Computed values

According to PET-MAD-S 1.6+D3(BJ) (machine-learned potential), C23H25NO4 [P-1] (at 2 GPa) has an atomic volume of 8 Å^3/atom. In the lab, C23H25NO4 (P-1) at ambient pressure shows a volume of 9.66 Å³/atom (173 K, diffraction).
According to DFT-HSE06, hexagonal LiO [P63/mmc] (-1.5% biaxial strain in the (10-10) plane) has an atomic volume of 8 Å^3/atom. Experimentally, unstrained LiO (P63/mmc) has a volume of 8.47 Å³/atom (diffraction).
According to AM05, Zn3Pb5Se4Te4 [Cm] has an atomic volume of 34 Å^3/atom.
According to DFT-PBEsol, Bi3RuFe2O9 [P-3m1] (remark: doubtful) has an atomic volume of 12 Å^3/atom.